{"compound": "CuAgB₂Se₄", "space_group": "P222₁, orthorhombic", "method": "HSE", "calculated VBM–CBM gap [eV]": 2.42}
{"compound": "barium silver scandium oxide Ba₂AgScO₄", "space_group": "P4/mmm, tetragonal", "method": "HSE", "calculated VBM–CBM gap [eV]": 3.15}
{"compound": "TlI-type SnS", "method": "HSE06 with spin-orbit coupling", "calculated VBM–CBM gap [eV]": 0.65, "observed": "SnS (orthorhombic (GeS-type, Pnma)): band gap = 1.16 eV (single crystal, 20 K, x-polarised optical absorption)"}
{"compound": "BeCN2", "space_group": "Pna21", "method": "HSE", "calculated VBM–CBM gap [eV]": 6.91}
{"compound": "indium aluminum bismuth antimonide InAl₂BiSb₂", "space_group": "I4̄m2, tetragonal", "method": "r2SCAN+rVV10", "calculated VBM–CBM gap [eV]": 0.71}
{"compound": "double perovskite MnNiTl₂O₆", "method": "r2SCANh", "calculated VBM–CBM gap [eV]": 1.35}
{"compound": "Mo₂WSe₂S₄", "space_group": "P3m1, trigonal", "method": "HSE06+D3", "calculated VBM–CBM gap [eV]": 1.23}
{"compound": "Ge₂ON₂", "space_group": "P6₃/m, hexagonal", "method": "HSE", "calculated VBM–CBM gap [eV]": 4.37}
{"compound": "Ge₂Se₃", "space_group": "Cmcm, orthorhombic", "method": "r2SCAN+rVV10", "calculated VBM–CBM gap [eV]": 1.05, "observed": "Ge2Se3 (amorphous): optical gap = 1.8 eV"}
{"compound": "Cu₂NdBS₄", "space_group": "P3₁21, trigonal", "method": "HSE", "remark": "4f levels left out", "calculated VBM–CBM gap [eV]": 2.03}
{"compound": "cadmium zinc oxide Cd₅Zn₂₂O₂₇", "space_group": "Imm2, orthorhombic", "method": "PBE0", "calculated VBM–CBM gap [eV]": 2.48}
{"compound": "BaSr6PbBe4Ti7O26", "space_group": "Cm", "method": "HSE", "calculated VBM–CBM gap [eV]": 3.18}
{"compound": "AgCs₅Si₃Te₉", "space_group": "P2₁3, cubic", "method": "HSE", "calculated VBM–CBM gap [eV]": 2.15}
{"compound": "yttrium scandium telluride YScTe₆", "space_group": "Amm2, orthorhombic", "method": "GGA-PBEsol", "calculated VBM–CBM gap [eV]": 0.00}
{"compound": "KBiI₃O₁₀H", "space_group": "P1̄, triclinic", "method": "r2SCANh", "calculated VBM–CBM gap [eV]": 4.41}
{"compound": "ordered Mg₀.₇₅Zn₀.₂₅TiO₃", "space_group": "R3, rhombohedral", "method": "r²SCAN", "calculated VBM–CBM gap [eV]": 3.74}
{"compound": "LaPtTaO6", "space_group": "P312", "method": "HSE", "calculated VBM–CBM gap [eV]": 3.90}
{"compound": "CuZrPS", "space_group": "P3m1, trigonal", "method": "HSE06 with spin-orbit coupling", "calculated VBM–CBM gap [eV]": 0.53}
{"compound": "Rb2PrInCl6", "space_group": "P21/c", "method": "HSE", "remark": "4f levels left out", "calculated VBM–CBM gap [eV]": 4.15}
{"compound": "orthorhombic ZnGeN₂", "method": "r2SCAN+rVV10", "calculated VBM–CBM gap [eV]": 2.30, "observed": "band gap = 3.2 eV (powder, diffuse reflectance at room temperature)"}
{"compound": "zirconium platinum germanide ZrPtGe", "space_group": "P6₃mc, hexagonal", "method": "G0W0 with spin-orbit coupling", "calculated VBM–CBM gap [eV]": 0.41}
{"compound": "Lu4ScRu3", "space_group": "P4/mmm", "method": "r²SCAN", "calculated VBM–CBM gap [eV]": 0.00}
{"compound": "SiC", "space_group": "Pbca", "method": "GW (G0W0 from r2SCAN)", "calculated VBM–CBM gap [eV]": 3.86, "observed": "SiC (6H, P63mc): band gap = 3.0 eV (indirect)"}
{"compound": "LaSbTe", "space_group": "P4/nmm", "method": "r2SCAN+rVV10", "calculated VBM–CBM gap [eV]": 0.00}
{"compound": "β-BeI₂", "method": "HSE06+D3", "calculated VBM–CBM gap [eV]": 4.70}
{"compound": "Au4SiO8", "space_group": "P-4m2", "method": "r2SCANh", "calculated VBM–CBM gap [eV]": 1.69}
{"compound": "magnesium gallium sulfide MgGa₂S₄", "space_group": "Fd3̄m, cubic", "method": "evGW0", "calculated VBM–CBM gap [eV]": 2.85}
{"compound": "lanthanum indium sulfide LaInS₂", "space_group": "R3̄m, rhombohedral", "method": "DD-RSH-CAM with spin-orbit coupling", "calculated VBM–CBM gap [eV]": 2.08}
{"compound": "NaAsSe₂", "space_group": "Cc, monoclinic", "method": "HSE", "calculated VBM–CBM gap [eV]": 1.75, "observed": "NaAsSe2 (gamma, monoclinic Pc): band gap = 1.87 eV (powder, 300 K, diffuse reflectance)"}
{"compound": "platinum tin antimonide PtSnSb₂", "space_group": "P1̄, triclinic", "method": "HSE", "calculated VBM–CBM gap [eV]": 0.00}
{"compound": "potassium silver telluride KAgTe", "space_group": "P6₃/mmc, hexagonal", "method": "r2SCAN+rVV10", "calculated VBM–CBM gap [eV]": 0.97}
{"compound": "ordered Hg₀.₂₅Cd₀.₇₅Se₂", "space_group": "R3̄, rhombohedral", "method": "HSE", "calculated VBM–CBM gap [eV]": 1.13}